First-principles data

Q: What does r²SCAN+U give for rhombohedral perovskite lanthanum cobaltite?
A: The volume is 11 Å³/atom.
As measured, LaCoO3 (Pm-3m) has a volume of 11.15 Å³/atom (diffraction).

Q: What does DFT (r2SCAN) give for KIr2P2 (I4/mmm)?
A: The energy of formation is -0.7 eV/atom.